First-principles data

According to vdW-DF-C09, the Pt_Pd defect (11-fold site) in tetragonal Pd₅AuAs (space group No. 123) (1/20 substitution) has an electronic density of states near the Fermi level (within about 0.4 eV) of 0.546 states/eV per atom. According to HSE, Si substituting for N (next to 1 Al, 4 Sc and 1 Y) in YSc2AlN4 (space group Cmmm) (1 in 16) (remark: doubtful: it includes the strain energy of another functional's geometry) has a substitution energy E_sub of 7.32 eV. At the r²SCAN level, orthorhombic IrRh₃Al₁₂ (space group No. 44) shows a ΔEf of -0.72 eV per atom. According to GGA-PBEsol, tetragonal Sc₃Ru₂Au (space group No. 123) (remark: without LO-TO splitting) has a highest optical phonon frequency at Γ of 316 cm^-1. According to r²SCAN, orthorhombic Zr₂RuRh (space group No. 38) has a volume of 17.8 Å3/atom. According to WC, the (100) surface of tetragonal Ca₃Y (space group No. 129) (film 9.4 angstroms in thickness) has an electronic density of states near the Fermi level (within about 0.2 eV) of 1.349 states/eV per atom. At the r2SCAN+SOC level, orthorhombic TaW₃Mo (space group No. 42) shows a volume of 16.2 Å3/atom. According to MS0, K6InTe4Cl (space group P63mc) (remark: doubtful: it includes the strain energy of another functional's geometry) has a ΔEf of -1.23 eV per atom. According to r²SCAN, the Na_Mg defect in orthorhombic MgSiN₂ (space group No. 33) (1/8 substitution) has a net spin magnetization integrated over the cell of 1 μ_B and a largest atomic spin magnetic moment of 0.279 μ_B. At the HSE12s level, Co2Ag2Cu3 (space group Cm) shows an electronic density of states near the Fermi level (within about 0.4 eV) of 0.224 states/eV per atom. According to PET-OMat-S (machine-learned potential), trigonal Ni₂AgIn (space group No. 164) has a C44 of 29.88 GPa, a Voigt-Reuss-Hill Poisson ratio ν_VRH of 0.330, a longitudinal sound velocity vl (polycrystalline) of 4.355 km/s, a transverse sound velocity vt of the polycrystalline aggregate of 2.194 km/s and a Debye characteristic temperature from elastic data of 285.4 K. According to r²SCAN, the Zn_Pd (q = 0) defect in tetragonal YPdZnGe₂ (space group No. 119) (25-atom simulation cell) has a mean outward displacement of first-shell atoms from the defect site of -0.019 Å and a largest displacement magnitude among host-lattice atoms of 0.047 Å. At the LDA level, the (112̄0) surface of rhombohedral CsRhSe₂ (space group No. 160) (film 5.8 angstroms in thickness) shows a VBM depth below vacuum of 3.06 eV. According to LDA, F substituting for O (next to 3 Bi) in MgBi4O8 (space group P-1) (1 in 16) (remark: doubtful: it includes the strain energy of another functional's geometry) has a substitution energy E_sub of -1.61 eV. According to r2SCAN+D3(BJ), the (112̄0) surface of rhombohedral CsRbAuCl (space group No. 160) (film 14.4 angstroms in thickness) has a VBM depth below vacuum of 4.67 eV. At the r2SCAN+SOC level, the Fᵢ (q = 0) defect in cubic AgTeF₆ (space group No. 225) (32-atom cell, chemical potentials of the pure elements) shows an energy of formation of 0.22 eV. At the HSE level, hexagonal Nb₄SnC₂P (space group No. 187) shows an electronic density of states near the Fermi level (within about 0.4 eV) of 0.356 states/eV per atom. According to r2SCAN+D3(BJ), hexagonal TiNbSi (space group No. 189) has an electronic density of states near the Fermi level (within about 0.2 eV) of 0.743 states/eV per atom. At the r²SCAN level, the (101) surface of tetragonal Y₅Sc₄In₄ (space group No. 87) (film 4.4 angstroms in thickness) shows a surface energy of 1.28 J/m². At the HSE level, the (110) surface of cubic Ca₂HgSn (space group No. 225) (film 16.0 angstroms in thickness) shows a calculated smallest valence-to-conduction band gap at the same k-point of 0.283 eV. At the mBEEF level, D03 Mn₃Si shows an electronic density of states near the Fermi level (within about 0.4 eV) of 0.635 states/eV per atom, a spin polarisation near the Fermi level of -46.05 % and a largest atomic spin magnetic moment of 1.612 μ_B. When it is measured, the ordered moment is 1.72 μB (single crystal, for Mn, single-crystal neutron diffraction). According to HSE, a neutral Mo vacancy in WMoRu4Ir2 (space group Amm2) (32-atom cell) has an electronic density of states near the Fermi level (within about 0.4 eV) of 0.555 states/eV per atom. At the r²SCAN level, orthorhombic SrMg₄Ga₂ (space group No. 65) shows a lattice constant a of 4.557 Å, a b-axis length of 16.00 Å and a cell length c of 4.556 Å. At the r²SCAN level, the (100) surface of tetragonal YbNi₂Si₂ (space group No. 139) (film 5.8 angstroms in thickness) shows a calculated band gap of 0.00 eV.